How well do first-principles methods describe C5H3BrOS (P21/c)?

Volume. Calculations give 13.4 Å³/atom with r²SCAN+D3(BJ), 14.22 Å³/atom with HSE06+D3, 13.79 Å³/atom with SevenNet-l3i5+D3(BJ) (machine-learned potential), 13.29 Å³/atom with rVV10 and 13.21 Å³/atom with r²SCAN+rVV10. Experiment gives 13.64 Å³/atom (100 K, diffraction).